{"formula": "TaSc₂C₂", "sg": "C2/c, #15", "xc": "r2SCAN+D3(BJ)-ATM", "E_f [eV/atom]": -0.79}
{"formula": "Ca4Cu3Zn", "sg": "Pmm2", "case": "neutral Cu interstitial, 32-atom cell, from the pure elements", "xc": "PBEsol", "formation energy E_f [eV]": 0.77}
{"formula": "ZrNb2N3", "sg": "R32", "case": "C substituting for N, 16.7% C", "xc": "PBEsol", "DOS near E_F (about ±0.4 eV) [states/eV per atom]": 0.368}
{"formula": "TlAgO₂", "sg": "R3̄m, #166", "case": "(112̄0) facet, 5.1 Å thick film", "xc": "PET-OMAD-S (machine-learned potential)", "surface formation energy [J/m2]": 0.58}
{"formula": "Fe₃CrSb₄", "sg": "P3̄m1, #164", "case": "(101̄0) facet, 3.4 Å thick film", "xc": "PBEsol", "mean distance to the closest neighbouring atom [Å]": 2.506, "film thickness measured between the outermost atomic centers [Å]": 2.691, "minimum interatomic distance [Å]": 2.373}
{"formula": "MgZn2SeTe2", "sg": "P3m1", "case": "I substituting for Te (next to 3 Mg and 1 Zn), 1 in 18", "xc": "PBEsol", "substitution energy E_sub [eV]": 0.24}
{"formula": "ordered Ba₀.₅Sr₀.₂₅Ca₀.₂₅", "sg": "R3m, #160", "xc": "r2SCAN", "cell length a [Å]": 4.294, "lattice parameter c [Å]": 42.86, "mass density [g/cm3]": 2.928, "mean distance to the closest neighbouring atom [Å]": 4.256, "minimum interatomic distance [Å]": 4.241}
{"formula": "NiPd₂Co", "sg": "Cmmm, #65", "xc": "PBEsol", "cell length a [Å]": 5.307, "b lattice parameter [Å]": 7.212, "lattice parameter c [Å]": 2.647}
{"formula": "Ba₂N₂At", "sg": "C2/c, #15", "case": "(010) facet, 8.8 Å thick film", "xc": "r2SCAN", "surface formation energy [J/m2]": 0.41}
{"formula": "Al₅ZrSc₂", "sg": "I4/mmm, #139", "case": "neutral zirconium self-interstitial, 32-atom simulation cell", "xc": "LDA", "DOS near E_F (about ±0.4 eV) [states/eV per atom]": 0.575}
{"formula": "AlPdMgBa", "sg": "R3m, #160", "case": "(112̄0) facet, 8.9 Å thick film", "xc": "PBEsol", "surface formation energy [J/m2]": 0.81}
{"formula": "LiBr", "sg": "P4₂/mnm, #136", "case": "selenium dopant on a bromine site, substituted fraction x = 1/16", "measured": "undoped LiBr (Fm-3m): band gap = 7.6 eV", "xc": "HSE06", "calculated largest gap near E_F [eV]": 3.320, "calculated energy gap between occupied and unoccupied states [eV]": 1.978, "net spin magnetic moment per cell [μ_B]": 1, "largest on-site spin moment [μ_B]": 0.522}
{"formula": "W₄V₅", "sg": "P3̄m1, #164", "case": "molybdenum dopant on a tungsten site (next to 8 V), substituted fraction x = 1/16", "xc": "BEEF-vdW", "DOS near E_F (about ±0.4 eV) [states/eV per atom]": 1.008}
{"formula": "In₃RuY", "sg": "Pm3̄m, #221", "case": "neutral indium self-interstitial, 30-site supercell, all Δμ = 0 relative to the elemental phases", "xc": "r2SCAN", "formation energy E_f [eV]": 2.88}
{"formula": "Nb₂LuYO₈", "sg": "P2, #3", "case": "neutral niobium vacancy (site 2 of 2), 24-atom simulation cell", "xc": "LAK", "net spin magnetic moment per cell [μ_B]": 5, "largest on-site spin moment [μ_B]": 0.981}
{"formula": "CrHfN", "sg": "P4/nmm, #129", "case": "(100) facet, 7.7 Å thick film", "xc": "PBEsol", "remark": "doubtful", "DOS near E_F (about ±0.2 eV) [states/eV per atom]": 0.471, "spin polarization near the Fermi level [%]": -6.79, "largest on-site spin moment [μ_B]": 1.657}
{"formula": "Ag₃Ti₃Hf₃HgMg₂", "sg": "Cmm2, #35", "xc": "MACE-MPA-0 (machine-learned potential)", "B_0 [GPa]": 81}
{"formula": "Ga4AlSb5", "sg": "Cm", "case": "neutral Sb vacancy (site 1 of 5), 30-atom cell, from the pure elements", "xc": "PBEsol", "remark": "doubtful", "formation energy E_f [eV]": 2.60}
{"formula": "Si₂CSn", "sg": "Fmm2, #42", "case": "(100) facet, 16.5 Å thick film", "xc": "PBEsol", "calculated band gap E_g [eV]": 0.60}
{"formula": "Mo₂BaF₈", "sg": "Immm, #71", "case": "(010) facet, 8.3 Å thick film", "xc": "WC", "remark": "not the ground state", "largest on-site spin moment [μ_B]": 2.421}
{"formula": "IrNb", "case": "thin (101)-oriented layer, approximately 9 Å thick, with Ta on the outermost Nb sites", "xc": "PBEsol", "work function Φ [eV]": 4.83}
{"formula": "Rh₂CoSe₄", "sg": "Fd3̄m, #227", "xc": "PBEsol", "DOS near E_F (about ±0.4 eV) [states/eV per atom]": 0.584, "G_H [GPa]": 36.92, "E_VRH [GPa]": 101.2, "C11 [GPa]": 183.2, "C12 [GPa]": 104.7, "C44 [GPa]": 35.45}
{"formula": "HfSc₄N₅", "sg": "Immm, #71", "case": "boron dopant on a nitrogen site (site 3 of 3), B doping level: 10%", "xc": "TM", "DOS near E_F (about ±0.4 eV) [states/eV per atom]": 0.213}
{"formula": "Ti₂Zr₂Hf₄AsS₁₅", "sg": "P1, #1", "xc": "HSE06+D3(BJ)", "calculated largest gap near E_F [eV]": 0.639, "calculated energy gap between occupied and unoccupied states [eV]": 0.000}